First-principles data

Formula & Symmetry & System & experimental value & Functional & Remark & Result \\
\hline
BiNbBr8 & C2/m & -1.5% biaxial strain in the (001) plane & - & PBE+D3(BJ) & - & maximum first-shell bond length around bismuth 2.891 Å; (001) out-of-plane strain 1.038 % \\
C14 HfAl$_2$ & - & (0001) biaxial strain, ε = +2% & - & MACE-MPA-0 (machine-learned potential) & - & total energy per atom referenced to zero strain 11.73 meV/atom; mean biaxial stress (tension positive) 5.177 GPa \\
WMoS$_2$Te$_2$ & Cm, No. 8 & (100) biaxial strain, ε$_∥$ = +1.5%, ε$_⊥$ = 0 & - & rev-vdW-DF2 & - & direction-averaged hole mass m$_h$ (harmonic mean) 1.251 m₀; total energy per atom referenced to zero strain 5.242 meV/atom; mean biaxial stress (tension positive) 2.674 GPa \\
ReCrS$_4$ & P$\bar{6}$m2, No. 187 & - & - & DFT (LDA) & - & theoretical energy band gap 0.00 eV \\
Hf$_3$CN$_2$ & C2/m, No. 12 & ordering with C2/m symmetry, 44% of pairs unlike & - & DFT (LDA) & - & mean atomic volume 11.5 Å³/atom \\
NaMnF$_4$ & P2$_1$/c, No. 14 & - & ordered moment 3.5 μB (for Mn, 4 K, neutron powder diffraction) & DFT-PBE & - & largest on-site spin moment 3.683 Bohr magnetons \\
face-centered cubic platinum & - & - & a = 3.924 Å (291 K, X-ray diffraction), density 21.5 g/cm³ (fc cubic, 293 K) & DFT-r2SCAN & - & unit-cell parameter a 3.940 Å; mass density 21.18 g cm⁻³; mean nearest-neighbor separation 2.786 Å; smallest separation between any platinum atom and another atom 2.786 Å \\
CdSnBr$_4$ & C2/m, No. 12 & - & - & rev-vdW-DF2 & - & ΔE$_f$ -1.03 eV/atom \\
SrCaHf$_2$O$_6$ & P4/mmm, No. 123 & - & - & DFT-PBEsol & - & mean atomic volume 13.7 Å³/atom \\
Ti$_3$MoAl$_8$ & Imm2, No. 44 & [100] axis strained by -3%, remaining dimensions unchanged & - & DFT-r2SCAN & - & theoretical energy band gap 0.00 eV \\
cubic LaAlO3 & Pm-3m & -3% uniaxial strain along [110] & unstrained LaAlO3 (perovskite): band gap 5.6 eV (d-state bandgap) & DFT-PBE & - & theoretical energy band gap 3.19 eV \\
Ga$_3$AlAs$_4$ & P3m1, No. 156 & [0001] axis strained by +3.6%, remaining dimensions unchanged & - & GFN1-xTB (tight binding) & without LO-TO splitting & top zone-centre optical mode 299 cm-1 \\
In$_9$Al$_2$GaTe$_3$Se$_9$ & P31m, No. 157 & (0001) biaxial strain, ε = +1% & - & PBE+D3(BJ) & - & mean atomic volume 30.3 Å³/atom \\
LaYAl$_2$O$_6$ & I$\bar{4}$2m, No. 121 & (001) biaxial strain, ε = -1% & - & DFT-PBEsol & - & direction-averaged hole mass m$_h$ (harmonic mean) 0.970 m₀ \\
GeYSbSe$_4$ & - & two-dimensional crystal & - & HSE06@PBE & - & theoretical energy band gap 1.68 eV \\
LuNbP$_2$I$_2$ & Pm, No. 6 & (100) biaxial strain, ε$_∥$ = +4.5%, ε$_⊥$ = 0 & - & DFT (LDA) & doubtful & direction-averaged hole mass m$_h$ (harmonic mean) 1.982 m₀ \\
InYO$_3$ & P3m1, No. 156 & - & - & DFT-PBEsol & - & ΔE$_f$ -2.57 eV/atom \\
ScHfH$_4$ & R$\bar{3}$m, No. 166 & - & - & WC & - & electronic density of states near the Fermi level (within about 0.2 eV) 0.216 states/eV per atom \\
WMoSe$_4$ & - & two-dimensional crystal, uniaxial ε = +2.25% along the shortest lattice translation & - & GFN1-xTB (tight binding) & - & direction-averaged hole mass m$_h$ (harmonic mean) 0.954 m₀; total energy per atom referenced to zero strain 4.273 meV/atom; in-plane uniaxial stress (+ tensile, − compressive) 1.851 N/m \\
PbSn$_4$S$_5$ & I4/mmm, No. 139 & (001) biaxial strain, ε = +1.5% & - & DFT-r2SCAN & - & total energy per atom referenced to zero strain 5.161 meV/atom; mean biaxial stress (tension positive) 2.164 GPa \\
ScInYGaN4 & P2/m & - & - & GLLB-SC & - & CBM effective mass 0.12 m₀ \\
Ti$_5$S$_8$ & C2/m, No. 12 & (001) biaxial strain, ε = +2.4% & - & DFT-PBEsol & - & electronic density of states near the Fermi level (within about 0.4 eV) 0.573 states/eV per atom; total energy per atom referenced to zero strain 8.216 meV/atom; mean biaxial stress (tension positive) 3.519 GPa \\
ZnGeN2 & Ima2 & - & - & PET-OMat-S (machine-learned potential) & - & ΔE$_f$ 0.18 eV/atom \\
GaBP$_2$ & P$\bar{4}$m2, No. 115 & - & - & RPBE+D3 & doubtful & static ε$_r$ 11.7 \\